Crystal & Symmetry & Case & expt. & Functional & Remark & Result \\
\hline
spinel CdGa2O4 & - & - & band gap 3.5 eV (powder, diffuse reflectance) & PBE0@PBE & - & calculated minimum direct band gap 4.007 eV \\
BaCdF4 & R-3m & - & - & GLLB-SC & - & conduction-band effective mass 0.67 m_0 \\
Se & P3121, trigonal & +2.4% biaxial strain parallel to (0001), zero out-of-plane strain & unstrained Se (trigonal selenium, P3121): highest zone-centre phonon 237 cm⁻¹ (single crystal, A1, Raman) & PBE+D3(BJ) & without LO-TO splitting & highest optical phonon frequency at Γ 205 cm⁻¹ \\
gamma′-Ni4N & - & +1% biaxial strain parallel to (110) & - & PBEsol & - & calculated band gap 0.00 eV \\
CdTe & P63/mmc, hexagonal & - & CdTe (F-43m): band gap 1.45 eV (bulk) & revPBE & - & calculated band gap 0.00 eV \\
delafossite AgInO2 & R-3m, rhombohedral & - & a = 3.276, c = 18.875 Å (3-layer polytype, powder X-ray diffraction) & PBEsol & - & unit cell dimension a 3.279 Å; lattice parameter c 18.82 Å; density 7.241 g/cm³; mean nearest-neighbour distance 2.091 Å; shortest O–X distance (X in the first shell) 2.063 Å; maximum distance from O to its first-shell neighbors 2.177 Å \\
Cs2PbTe3 & Cmcm, orthorhombic & - & - & RPBE & doubtful: it includes the strain energy of another functional's geometry & E_form -0.66 eV/atom \\
V3Mn3Sn2 & Pm, monoclinic & -1% strain applied along the [010] axis & - & PBEsol & - & magnetization M 0.46 μ_B/atom \\
BiSb3Se2Te4 & Imm2, orthorhombic & P = 1.5 GPa & - & PET-MAD-S 1.6 (machine-learned potential) & - & cell volume per atom 29.6 A^3/atom \\
wurtzite SnC & - & +1.5% biaxial strain parallel to (0001) & - & PBE & - & conduction-band effective mass 0.07 m_0 \\
KCdSb & P4/nmm, tetragonal & +3% biaxial strain parallel to (001), zero out-of-plane strain & - & PET-OMat-S (machine-learned potential) & - & energy relative to the unstrained structure 8.880 meV/atom; average in-plane stress (σ_xx + σ_yy)/2 (tensile > 0) 1.308 GPa \\
Li2Ce & Fd-3m, cubic & - & - & PBEsol & - & E_form 0.31 eV/atom \\
KBiHf2O6 & Amm2, orthorhombic & +1.5% biaxial strain parallel to (100) & - & HSE06@PBE & - & calculated band gap 5.18 eV \\
In2B4As3P3 & Amm2, orthorhombic & - & - & LDA & - & D(E) averaged from about 0.4 eV below to about 0.4 eV above E_F 0.319 states/eV per atom \\
Ta3AlC2 & P63/mmc, hexagonal & +3.6% biaxial strain parallel to (0001), zero out-of-plane strain & - & r²SCAN & - & D(E) averaged from about 0.4 eV below to about 0.4 eV above E_F 0.275 states/eV per atom; energy relative to the unstrained structure 58.12 meV/atom; average in-plane stress (σ_xx + σ_yy)/2 (tensile > 0) 17.53 GPa \\
SnBi4Te7 & P-3m1, trigonal & -1.5% biaxial strain parallel to (0001) & - & GFN1-xTB (tight binding) & - & cell volume per atom 29.2 A^3/atom \\
shandite Co3Sn2S2 & - & +4.5% biaxial strain parallel to (10-10) & unstrained Co3Sn2S2 (rhombohedral, R-3m): c = 13.19 Å (300 K), density 7.25 g/cm³ (298 K, calculated from X-ray cell) & PBE & - & lattice parameter c 13.76 Å; density 6.812 g/cm³; mean nearest-neighbour distance 2.325 Å; shortest Sn–X distance (X in the first shell) 2.661 Å; maximum distance from Sn to its first-shell neighbors 3.068 Å; strain component in the direction normal to (10-10) -3.225 % \\
NaNbO3 & Pna21, orthorhombic & - & NaNbO3 (Pbcm): optical gap 3.5 eV (at an unstated temperature, by electron energy-loss spectroscopy, on a polycrystal) & GLLB-SC & - & calculated band gap 4.73 eV \\
GeTe & - & sheet & - & PBE & - & EA 3.36 eV \\
RuNiGeSi & P21, monoclinic & +1% strain applied along the [010] axis & - & PET-OMat-S (machine-learned potential) & - & cell volume per atom 13.0 A^3/atom \\
alpha-Sn & - & - & volume 34.19 Å³/atom (diffraction) & SevenNet-0 (machine-learned potential) & - & cell volume per atom 36.6 A^3/atom \\
PdPt5Ge3 & Amm2, orthorhombic & - & - & PBEsol & - & unit cell dimension a 3.542 Å; b-axis lattice constant 11.55 Å; lattice parameter c 6.666 Å; density 15.82 g/cm³; mean nearest-neighbour distance 2.498 Å; shortest Ge–X distance (X in the first shell) 2.439 Å \\
Al2NP & R-3m, rhombohedral & +1.5% strain applied along the [1-100] axis & - & PET-OMat-S (machine-learned potential) & - & cell volume per atom 12.0 A^3/atom \\
ZrSi2O6 & C222, orthorhombic & -2.4% biaxial strain parallel to (001) & - & HSE06@PBE & - & calculated band gap 6.75 eV \\